First-principles data

We ran PBE on rhombohedral ordered In₀.₅Ga₀.₅As₀.₅Sb₀.₅ [R3m] (+1.2% biaxial strain in the (0001) plane) and found that its lattice constant a is 4.437 Å, its c-axis lattice parameter is 21.53 Å, its volumetric mass density is 5.173 g cm⁻³, its mean nearest-neighbor separation is 2.668 Å, its shortest Sb–X distance (X in the first shell) is 2.689 Å and its longest Sb–X distance (X = first-shell neighbor) is 2.796 Å. We ran PBEsol on an atomically thin sheet of MoCl₃ (+1.2% biaxial strain in its plane) and found that its mean nearest-neighbor separation is 2.385 Å, its out-of-plane distance between the outermost atoms is 3.372 Å, its shortest Mo–X distance (X in the first shell) is 2.355 Å and its longest Mo–X distance (X = first-shell neighbor) is 2.577 Å. When InGaN2 [P3m1] (+1.2% shear strain between [0001] and [1-100]) is calculated with PET-OMat-S+D3(BJ) (machine-learned potential), the strain energy E_s is 0.379 meV/atom and the shear stress σ_s is 0.759 GPa. When monoclinic Ag₂CuSn [Pm] (+3.6% uniaxial strain along [010]) is calculated with PET-MAD-S 1.6 (machine-learned potential), the volume is 17.4 Å³/atom. We ran PBEsol on tetragonal ordered Ge₀.₅Si₀.₅O₂ [P4̄2₁m] (+2% biaxial strain in the (001) plane) and found that its calculated bandgap energy is 2.76 eV. We ran PBEsol on cubic CeOS [F4̄3m] (remark: doubtful) and found that its electron effective mass is 3.57 m₀. When tetragonal Pb₂FeNbO₆ [P4/mmm] (-0.8% biaxial strain in the (001) plane) is calculated with SCAN, the density of electronic states g(E) within roughly 0.2 eV on either side of the Fermi level is 0.130 states/eV per atom, the spin polarisation in the vicinity of the Fermi level is -65.61 % and the largest local spin magnetic moment μ_spin is 4.038 μ_B. As measured, unstrained PbFe0.5Nb0.5O3 (alloy, rhombohedral perovskite, R3) has an ordered moment of 2.55 μB (polycrystal, for Fe, 4.2 K, neutron diffraction). When GdRu2Ge2 [I4/mmm] is calculated with WC, the calculated bandgap energy is 0.00 eV. We ran LAK on rhombohedral Ga₄Al₃P₇ [R3m] (R3m order with 29% unlike pairs) and found that its calculated E_g^dir is 2.589 eV. When diamond cubic Si [Fd3̄m] is calculated with SCAN, the volume is 20.1 Å³/atom. Experiment gives it a volume of 20.02 Å³/atom (diffraction). When tetragonal VSiO₄ [I4₁md] is calculated with MACE-MPA-0 (machine-learned potential), the G_H is 128.9 GPa, the VRH Young's modulus is 329.5 GPa, the C11 is 442.4 GPa, the C12 is 71.62 GPa, the C13 is 176.1 GPa and the C33 is 545.6 GPa. When hexagonal AsTe [P6₃/mmc] (started as NiAs type) is calculated with PBE, the volume is 26.3 Å³/atom. When KTlTeCl6 [P42/mmc] (at 1.5 GPa) is calculated with LDA, the (V − V_0)/V_0 is -4.851 %. When an atomically thin sheet of Sn₂PtS₂Se₄ is calculated with PBE, the conduction band minimum below the vacuum level is 4.87 eV. We ran PBE on orthorhombic ordered Hf₀.₂₅Zr₀.₅Ti₀.₂₅N [Pmm2] (-1% uniaxial strain along [100]) and found that its density of electronic states g(E) within roughly 0.2 eV on either side of the Fermi level is 0.297 states/eV per atom, its strain energy E_s is 1.623 meV/atom and its uniaxial stress (tension positive) is -4.447 GPa. When tetragonal RbMg₂AsS [I4̄m2] (on the lattice of RbCd2AsS) is calculated with r²SCAN0, the calculated E_g^dir is 2.614 eV.